Simulation summary

According to MACE-MPA-0+D3(BJ) (machine-learned potential), Al3InP3Sb [Pm] has an E_f of -0.31 eV/atom. According to r2SCAN, a neutral Y antisite on the Cu site in CuScY [I4mm] (27 atoms per supercell) (remark: doubtful: the result may have an error that comes from the set-up or the analysis) has an average displacement of first-nearest-neighbor atoms away from the defect site of 0.082 Å. According to PBEsol, the Bi2Pt(100) surface [Pnnm] (thickness t = 11.2 Å) has a calculated VBM–CBM gap of 0.00 eV. In experiments on bulk Bi2Pt (Pa-3), the band gap is 0 eV (a metal, no gap). At the SevenNet-0 (machine-learned potential) level, AsNbOY [P4/nmm] shows a lowest Γ-point phonon frequency excluding acoustic modes (imaginary reported as negative) of 46.09 cm-1. According to r2SCAN, substitutional Si on the In site in TlSe-type GaInTe2 [I4/mcm] (1 in every 8 substituted) has a lattice constant a of 8.509 Å and a length of lattice vector c of 6.712 Å. According to PBEsol, Co5Rh2 [R-3m] has a lattice constant a of 2.558 Å, a length of lattice vector c of 42.90 Å, a density of 10.26 g cm⁻³, a mean NN distance of 2.466 Å and a minimum nearest-neighbour distance of 2.417 Å. At the PBEsol level, substitutional Mg on the Nb site in rhombohedral perovskite KNbO3 (25% Mg doping) shows a net spin magnetisation per cell of 3 μ_B and a largest local magnetic moment (spin contribution) of 0.521 μ_B. At the optB88-vdW level, substitutional Pd on the Pt site (next to 10 Pt and 2 Sc) in Pt7Sc [Fm-3m] (1 in every 28 substituted) shows a density of states N(E) averaged over approximately EF ± 0.4 eV of 0.954 states/eV per atom. At the PBEsol level, the Cr2MnO8Te(100) surface [Cmmm] (thickness t = 9.5 Å) (remark: not the ground state) shows a surface energy γ of 0.56 J/m^2. According to HSE03, substitutional Pb on the Ge site in GeTaTi2 [P4/mmm] (1 in every 8 substituted) has a density of states N(E) averaged over approximately EF ± 0.4 eV of 0.629 states/eV per atom. According to PBEsol, the O2S2SnSr2(010) surface [C2/m] (thickness t = 3.8 Å) has a surface energy γ of 0.57 J/m^2. At the MACE-MPA-0 (machine-learned potential) level, Ba4CuGe4MgO14 [P-4] shows a G_VRH of 31.59 GPa, a Hill Young's modulus EH of 82.31 GPa, a maximum zone-centre phonon frequency ω_max of the modelled cell of 743.4 cm-1, an energy of mixing ΔE_mix (reference states: Ba2CuGe2O7 and Ba2MgGe2O7, both in space group P-421m) of 0.290 meV/atom, a Voigt-Reuss-Hill Poisson ratio ν_VRH of 0.303 and a longitudinal wave velocity of the polycrystalline aggregate of 4.874 km/s.